DFT results

Crystal, Space group, Case, Theory, Remark, Result, measured
A15 triniobium germanide, -, -, r2SCAN, -, V/N 17 Å³/atom, volume 17.25 Å³/atom (diffraction)
Pt3GeO8, C2/m, -, "an optimally tuned hybrid (PBE-based, with a spin-orbit correction)", -, calculated difference between the minimum direct gap and the fundamental gap with the optimally tuned hybrid functional 0.13 eV, -
ZrTiGe, P4/nmm, -, r2SCAN, -, largest atom-resolved magnetic moment 0.71 μB; saturation magnetisation μ_0M_s 0.00 T; Fermi-level spin polarization magnitude 0.00 %; FM stabilisation energy against the most favourable competing order -6 meV per magnetic atom, -
NaCuMgSnS4, Pc, -, HSE06, -, calculated direct band gap 2.08 eV; ρ 3.17 g/cc; formation energy ΔEcp relative to the most competing phases 23 meV/atom, -
CaLaTe2, P4/mmm, face: (0 0 1), r2SCAN+rVV10, 100% if the elements aren't told apart, proportion of the equilibrium particle surface occupied by the dominant facet type 67 %, -
HfPtGe, P63mc, (0001) surface plane, r2SCAN, may be polar, surface energy per unit area 1.6 J m-2, -
CdSnTe2, R3m, (10-11) surface, r2SCAN+rVV10, -, surface energy per unit area 0.4 J m-2, -
Ta19Nb4Pb2, I4/m, -, r2SCAN, -, net magnetic moment μ 0.0 μ_B/atom, -
NaCdAlS3, Cc, -, r2SCAN+rVV10, -, net magnetic moment μ 0.0 μ_B/atom, -
Ca2HfO4, P-62m, (10-10) surface plane, "G0W0@r2SCAN, with the vacuum from r2SCAN", -, one-shot GW electron affinity at the most stable facet 1.96 eV; G0W0 ionization potential of the most stable surface 7.45 eV, -
Au3Ti10N9, P-3m1, "metal: Al, role: anode", r2SCAN, -, average potential for aluminum uptake down to 0.05 V 0.11 V; specific capacity for aluminum down to 0.05 V 3026 mAh/g; volumetric change when discharged against aluminum to a 0.05 V cut-off 304 %, -
Sr3Y8CuF32, P1, -, r2SCAN0, the magnetic order is undecided, net magnetic moment μ 0.0 μ_B/atom, -
LaRhAsO, P4/nmm, -, r2SCAN, -, bulk modulus B 97 GPa, -
AgGaP2S6, C2, -, r2SCAN+rVV10, -, ρ 3.49 g/cc; formation energy ΔEcp relative to the most competing phases 18 meV/atom; cohesion energy 3.57 eV/atom, -
KNaBaCu4O8, Pmmn, -, r2SCAN+U, -, elastic shear modulus 22 GPa; modulus of elasticity 59 GPa, -
ordered Ba0.5Sr0.5TaO2N, Pmma, -, HSE06, -, calculated direct band gap 1.63 eV; calculated band gap with SOC 1.52 eV, "Ba0.5Sr0.5TaO2N (alloy, Pm-3m): band gap 1.95 eV (diffuse reflectance)"
HgPd2Te6, R-3, -, r2SCAN+rVV10, -, net magnetic moment μ 0.0 μ_B/atom, -
VBO4, I-4, -, DD-r2SCANH, -, calculated band gap 5.9 eV, -
Ca2Pt(OH)2S2, C2/m, -, HSE06, -, calculated direct band gap 2.28 eV, -
TbYSb2, P-3m1, (10-10) surface, r2SCAN+rVV10, -, work function 4.7 eV, -
LaGaTe2, P21/m, -, HSE06, -, calculated direct band gap 1.57 eV, -
Lu2Si2O7, C2/m, -, G0W0 with spin-orbit coupling, -, calculated band gap 7.5 eV, "optical gap 7.15 eV (10 K, exciton peak in synchrotron VUV luminescence excitation)"
ZrTaCuGeSi2Se, P4/nmm, (001) surface plane, r2SCAN, -, work function 4.9 eV, -
BaTe2O6, Cmcm, -, HSE06, -, calculated band gap 3.3 eV, -
As2S9, R32, -, a fit to the RPA's screening (on r2SCAN's bands), -, inverse screening radius 1.06 Å⁻¹, -
Sc2Sn3Bi, I41/amd, -, r2SCAN, -, V/N 25 Å³/atom, -
Pb4MgTi2WO12, Pmm2, -, r2SCAN, -, formation enthalpy -2.3 eV/atom, -
τ1-Fe3Al3Si2, -, -, r2SCAN, -, ρ 5.10 g/cc; formation energy ΔEcp relative to the most competing phases 58 meV/atom; cohesion energy 4.48 eV/atom; total DOS at the Fermi energy 0.07 per eV per atom, -
Pd2RhTe3, Pnma, (103) surface plane, r2SCAN, -, surface energy per unit area 0.5 J m-2, -
Mo5Re, P21/m, -, r2SCAN, -, V/N 15 Å³/atom, -
ordered Hf0.5Zr2.5N2, C2/m, -, r2SCAN, -, V/N 14 Å³/atom, -
CaHf2N2, C2/m, -, r2SCAN, -, net magnetic moment μ 0.0 μ_B/atom, -